FePS3 in C2/m, +2.4% biaxial strain in the (001) plane
functional: DFT (r2SCAN)
remark: not the ground state
maximum local spin moment: 3.340 μB
observed: unstrained FePS3 (monoclinic layered, C2/m): ordered moment 4.52 μB (single crystal, for Fe, 2 K, single-crystal neutron diffraction)

B2 CdAu
functional: SCAN
density of electronic states g(E) within roughly 0.2 eV on either side of the Fermi level: 0.241 states/eV per atom

Ir3MgN in Pm-3m
functional: PW91
density of electronic states g(E) within roughly 0.2 eV on either side of the Fermi level: 0.796 states/eV per atom

monoclinic NiCu5 intermetallic in C2/m, -1% biaxial strain in the (001) plane
functional: DFT (PBEsol)
mean atomic volume: 11 Å³/atom

orthorhombic FeCuBC in Amm2
functional: DFT-LDA
remark: not the ground state
density of electronic states g(E) within roughly 0.2 eV on either side of the Fermi level: 0.623 states/eV per atom
Fermi velocity averaged over the Fermi surface: 2.248 10⁵ m/s
maximum local spin moment: 0.000 μB

Cd5S3Se2 in R3m
functional: DFT (r2SCAN)
harmonic average of the effective mass of holes over crystal directions: 0.339 m₀

trigonal Bi5SbSe4Te5 in P3m1
functional: HSE06@PBE
calculated Eg (direct): 0.746 eV

In2GaAlN4 in Cm
functional: PET-OMat-S (machine-learned potential)
mean atomic volume: 13 Å³/atom

orthorhombic hafnium tin sulfide HfSnS4 in Cmmm
functional: DFT (PBEsol)
mean atomic volume: 22 Å³/atom

indium gallium selenide InGaSe3, two-dimensional crystal, -2% uniaxial strain in its plane, at right angles to a shortest lattice vector
functional: DFT (PBE)
calculated bandgap: 0.4 eV

Pb2HfTiO6 in Pmm2
functional: DFT (PBEsol)
E_f: -2.5 eV atom⁻¹

monoclinic scandium indium nitride Sc3InN4 in C2/m, -1.5% biaxial strain in the (001) plane
functional: revPBE
calculated Eg (direct): 1.539 eV

γ-CuTi-type TiAg
functional: PET-OMat-S (machine-learned potential)
mean atomic volume: 17 Å³/atom
observed: TiAg (P4/mmm): volume 17.17 Å³/atom (diffraction)

cubic WAl2 intermetallic in Fm-3m
functional: PET-OMat-S (machine-learned potential)
mean atomic volume: 19 Å³/atom

rhombohedral Mg5Hg3S4Se4 in R3m
functional: DFT (PBE)
unit-cell edge length a: 4.207 angstrom
c: 82.58 angstrom
ρ: 4.595 g/cm3
mean nearest-neighbour distance: 2.552 angstrom
shortest center-to-vertex distance in the Mg coordination polyhedron: 2.466 angstrom
first-shell Mg bond distance (max.): 2.600 angstrom

AuGa2 in Fm-3m
functional: DFT (PBE)
softest optical mode frequency at q = 0 (negative if unstable): 132.1 cm⁻¹

Ba2NiTeO6 in R-3m
functional: PBE+U
unit-cell edge length a: 5.863 angstrom
c: 28.95 angstrom
observed: a = 5.797, c = 28.595 Å (diffraction)

monoclinic manganese zinc sulfide MnZnS2 in Cm, +1.5% biaxial strain in the (001) plane
functional: DFT (PBEsol)
harmonic average of the effective mass of holes over crystal directions: 1.269 m₀
maximum local spin moment: 4.024 μB
strain energy: 2.641 meV/atom
average in-plane normal stress (+ tensile, − compressive): 1.517 GPa

monoclinic magnesium zinc oxide Mg3Zn5O8 in Cm
functional: DFT (PBE)
ΔE vs. C2 order: 2.225 meV/atom

monoclinic silver copper aluminum oxide AgCu2Al3O6 in C2/m, -1.5% biaxial strain in the (001) plane
functional: revPBE+D3(BJ)
CBM effective mass: 0.62 m₀

orthorhombic Li2Mg intermetallic in Cmcm
functional: DFT (r2SCAN)
mean atomic volume: 21 Å³/atom

rhombohedral aluminum gallium oxide AlGaO3 in R3c, -2% biaxial strain in the (11-20) plane
functional: DFT (PBEsol)
strain energy: 10.73 meV/atom
average in-plane normal stress (+ tensile, − compressive): -9.357 GPa

cubic palladium silicide PdSi in Pm-3m
functional: DFT-LDA
ρ: 8.198 g/cm3
mean nearest-neighbour distance: 2.606 angstrom
unit-cell edge length a: 3.009 angstrom
average of the 12 shortest interatomic distances from the Pd site: 2.740 angstrom
observed: PdSi (MnP type, Pnma): density 7.76 g/cm³

trigonal CsAu3AsCl in P3m1, on the lattice of CsAu3PCl
functional: GW (G0W0@PBE)
calculated Eg (direct): 1.122 eV